Computed values

hcp Ir in P63/mmc was studied in DFT (PBEsol) (remark: without LO-TO splitting), where its highest optical phonon frequency at Γ equals 205 1/cm.
An ultrathin sheet of WSSe (in-plane uniaxial ε = +1%, ⊥ shortest lattice translation) was studied in GFN1-xTB (tight binding) (remark: without LO-TO splitting), where its highest optical phonon frequency at Γ equals 410 1/cm.
trigonal ordered In<sub>0.5</sub>Al<sub>0.5</sub>N in P3m1, no. 156 ((0001) in-plane biaxial strain of +1%) was studied in DFT (PBE) (remark: without LO-TO splitting), where its highest optical phonon frequency at Γ equals 684 1/cm.
A sheet of GeSe (+1.5% biaxial strain in its plane) was studied in DFT (PBEsol) (remark: without LO-TO splitting), where its highest optical phonon frequency at Γ equals 242 1/cm.
Within DFT (PBEsol), rhombohedral LiScS<sub>2</sub> in R-3m, no. 166 ((0001) in-plane biaxial strain of -2%) (remark: without LO-TO splitting) is found to have a highest optical phonon frequency at Γ of 379 1/cm.
Within PET-OMat-S (machine-learned potential), monoclinic Sn<sub>2</sub>Pb<sub>3</sub>Si<sub>3</sub> in Pm, no. 6 (remark: doubtful: it relaxed to a cell whose proportions differ from the given one's by over 8%; without LO-TO splitting) is found to have a highest optical phonon frequency at Γ of 434 1/cm.
rhombohedral Mn<sub>3</sub>SeO<sub>6</sub> in R-3, no. 148 was studied in CHGNet 0.3.0 (machine-learned potential) (remark: without LO-TO splitting), where its highest optical phonon frequency at Γ equals 558 1/cm.
SrTiO3 in P4mm was studied in DFT (PBEsol) (remark: without LO-TO splitting), where its highest optical phonon frequency at Γ equals 546 1/cm. When SrTiO3 (cubic perovskite, Pm-3m) is measured, the highest zone-centre phonon is 546 cm⁻¹ (earlier experimental reports).
Within DFT (PBE), an ultrathin sheet of MoS<sub>2</sub> (remark: without LO-TO splitting) is found to have a highest optical phonon frequency at Γ of 459 1/cm.
trigonal AlBN<sub>2</sub> in P3m1, no. 156 (at a pressure of 4 GPa) was studied in DFT (LDA) (remark: without LO-TO splitting), where its highest optical phonon frequency at Γ equals 1049 1/cm.
tetragonal Ba<sub>2</sub>InNbO<sub>6</sub> in P4/mmm, no. 123 ((001) in-plane biaxial strain of +1%) was studied in DFT (PBEsol) (remark: without LO-TO splitting), where its highest optical phonon frequency at Γ equals 748 1/cm.
Within PET-OMAD-S (machine-learned potential), 6H-SiC in P6<sub>3</sub>mc, no. 186 (remark: without LO-TO splitting) is found to have a highest optical phonon frequency at Γ of 910 1/cm. Measurements on SiC (3-layer polytype, F-43m) find a highest zone-centre phonon of 795 cm⁻¹ (Raman).